Calculated properties

KNbS3 (R3m)
functional: HSE06@PBE
theoretical minimum vertical band gap: 2.542 eV

CuPt-ordered Ga2PAs, under biaxial strain of +2.25% in the (0001) plane, other dimensions fixed
functional: HSE06@PBE
theoretical minimum vertical band gap: 1.081 eV
experiment: GaP0.5As0.5 (alloy, F-43m): smallest direct gap 2.04 eV (polycrystal, 1e+17 carriers per cm³, 300 K, electroreflectance)

TiZrCa2O6 (P4/mmm, No. 123), at p = 6 GPa
functional: PBE
theoretical minimum vertical band gap: 1.983 eV

Sb2Se3, sheet
functional: optB88-vdW
theoretical minimum vertical band gap: 0.980 eV

karrooite (MgTi2O5) (Cmcm), +2% biaxial strain in the (100) plane
functional: r2SCAN
theoretical minimum vertical band gap: 3.305 eV
experiment: unstrained MgTi2O5 (pseudobrookite, Cmcm): band gap 3.4 eV

ZnTe
functional: GW (G0W0@PBE)
theoretical minimum vertical band gap: 2.298 eV
experiment: band gap 2.25 eV (zinc blende)

MoTe2, two-dimensional structure, +4.5% in-plane uniaxial strain perpendicular to the shortest lattice vector, other dimensions fixed
functional: HSE06@PBE
theoretical minimum vertical band gap: 1.455 eV

Mo2SSe2Te (Pm), -2% uniaxial strain along [010]
functional: GW (G0W0@PBE)
theoretical minimum vertical band gap: 1.394 eV

B5AlN6 (R3), -1% uniaxial strain along [0001]
functional: HSE06@PBE
theoretical minimum vertical band gap: 7.120 eV

W3MoSe8 (Pmm2)
functional: GFN1-xTB (tight binding)
theoretical minimum vertical band gap: 1.413 eV

AlGaCu2O4 (P-3m1, No. 164), +1% (0001) biaxial strain
functional: PBE0
theoretical minimum vertical band gap: 4.724 eV

AlNi2Ti2P (R3m, No. 160), with the lattice vectors of Ti2Pt2AlP
functional: LDA
theoretical minimum vertical band gap: 0.356 eV

alpha-Bi2O3, +1.5% (010) biaxial strain
functional: r2SCAN
theoretical minimum vertical band gap: 2.953 eV
experiment: unstrained Bi2O3 (β, tetragonal, P-421c): band gap 2.58 eV

Na2S (P42/mnm, No. 136)
functional: r2SCAN+D3(BJ)
theoretical minimum vertical band gap: 2.466 eV

Ruddlesden–Popper Sr3Ti2O7 (I4/mmm)
functional: HSE06
theoretical minimum vertical band gap: 3.703 eV

AlInN2 (P3m1, No. 156)
functional: PBEsol
theoretical minimum vertical band gap: 0.305 eV
experiment: Al0.5In0.5N (alloy, wurtzite, P63mc): optical gap 2.56 eV (film, sputtered on sapphire, degenerate n-type 10^20-10^21 cm-3, Burstein-Moss shifted)

Mg6SSe5 (P3m1)
functional: HSE06+D3(BJ)
theoretical minimum vertical band gap: 3.624 eV

In2PSb (P-4m2, No. 115)
functional: B3LYP
theoretical minimum vertical band gap: 0.732 eV

MgO (Fm-3m), -2.4% biaxial strain in the (001) plane
functional: HSE06@PBE
theoretical minimum vertical band gap: 6.489 eV
experiment: unstrained MgO (Fm-3m): band gap 7.7 eV (approximate)

Ruddlesden-Popper PbBa2O4 (I4/mmm, No. 139)
functional: HSE06@PBE
theoretical minimum vertical band gap: 2.844 eV

ScGa2AlO6 (R3)
functional: PBEsol0
theoretical minimum vertical band gap: 6.699 eV

Cs3ZnCl5 (I4/mcm), on the lattice of Rb3ZnCl5
functional: PBEsol
theoretical minimum vertical band gap: 4.550 eV

HfSi2O6 (C2, No. 5)
functional: B3LYP
theoretical minimum vertical band gap: 7.361 eV

2H-CuYO2 (P63/mmc, No. 194), at p = 3 GPa
functional: revPBE
theoretical minimum vertical band gap: 2.760 eV

Pb4S2SeTe (Pm, No. 6)
functional: GW (G0W0@PBE)
theoretical minimum vertical band gap: 0.764 eV

MgAl2HfO6 (P-3m1)
functional: HSE03
theoretical minimum vertical band gap: 3.640 eV

AlIn5N6 (P31m, No. 157)
functional: HSE06@PBE
theoretical minimum vertical band gap: 1.213 eV

AlGaO3 (R3c, No. 161), +2.4% (0001) biaxial strain
functional: PBE0@PBE
theoretical minimum vertical band gap: 5.870 eV
experiment: AlGaO3 (alloy, R-3c): band gap 6.45 eV (film, XPS energy-loss onset)

Mg8S7Se (P3m1, No. 156), +1% uniaxial deformation along [0001], cell otherwise fixed
functional: PBE
theoretical minimum vertical band gap: 2.544 eV

Zr6HfGeO16 (C2)
functional: PBEsol
theoretical minimum vertical band gap: 4.091 eV

CdK2Se2O6 (R-3m, No. 166), under biaxial strain of +1% in the (0001) plane, other dimensions fixed
functional: PBEsol
theoretical minimum vertical band gap: 3.619 eV

Ga2BeO4 (P21/m, No. 11)
functional: PBE
theoretical minimum vertical band gap: 2.797 eV